Task: estimate the HSE06 result for BaCu₂Se₂ (space group Fddd).
Answer: calculated minimum direct band gap 1.60 eV and calculated band gap including spin-orbit coupling 1.58 eV
Experiment gives BaCu2Se2 (Pnma) a band gap of 1.63 eV (diffuse reflectance).

Task: estimate the r²SCAN result for K2(OH)Cl (space group P21/m).
Answer: calculated minimum direct band gap 4.50 eV

Task: estimate the HSE06 result for silver antimony selenide (space group C2/c).
Answer: calculated minimum direct band gap 1.47 eV, calculated band gap including spin-orbit coupling 1.04 eV and calculated minimum direct band gap with spin-orbit coupling 1.43 eV
Experiment gives AgSbSe2 (Fm-3m) a band gap of 0.58 eV (298 K).

Q: What does HSE06 give for BePtF₆ (space group R3̄)?
A: The calculated minimum direct band gap is 4.49 eV, the calculated band gap including spin-orbit coupling is 4.45 eV and the calculated minimum direct band gap with spin-orbit coupling is 4.46 eV.

Q: What does HSE06 give for C₇H₁₇Br₂MnNO₄ (space group P2₁)?
A: The calculated minimum direct band gap is 5.12 eV.

Task: estimate the HSE06 result for Na₄HfTe₄ (space group I4̄2m).
Answer: calculated minimum direct band gap 2.99 eV, calculated band gap including spin-orbit coupling 2.74 eV and calculated minimum direct band gap with spin-orbit coupling 2.87 eV

Q: What does HSE06 give for CsAg(NO₃)₂ (space group C2/m)?
A: The calculated minimum direct band gap is 4.50 eV and the calculated band gap including spin-orbit coupling is 4.47 eV.

Q: What does r²SCAN give for potassium tetraperoxotantalate (space group I4̄2m)?
A: The calculated minimum direct band gap is 4.11 eV and the calculated band gap including spin-orbit coupling is 3.95 eV.

Q: What does r2SCAN+rVV10 give for C18H17FO2S (space group P-1)?
A: The calculated minimum direct band gap is 3.56 eV.

Q: What does r²SCAN give for KBeScS3 (space group Cmcm)?
A: The calculated minimum direct band gap is 2.48 eV.

Task: estimate the r2SCAN+U+rVV10 result for KAg₂MnBr₆ (space group P1).
Answer: calculated minimum direct band gap 0.15 eV

Q: What does HSE06 give for MgMnSiO₅ (space group P1̄)?
A: The calculated minimum direct band gap is 3.33 eV.

Q: What does HSE06 give for RbAc₂IrO₆(O₂) (space group P2/m)?
A: The calculated minimum direct band gap is 0.46 eV.

Task: estimate the r2SCAN+rVV10 result for C14H6Br2S4 (space group P21/c).
Answer: calculated minimum direct band gap 2.01 eV

Task: estimate the HSE06 result for Cs₃Cu₂CdCl₉ (space group P3̄m1).
Answer: calculated minimum direct band gap 0.84 eV

Q: What does HSE06 give for TlCdVF₆ (space group Imma)?
A: The calculated minimum direct band gap is 3.65 eV and the calculated band gap including spin-orbit coupling is 3.64 eV.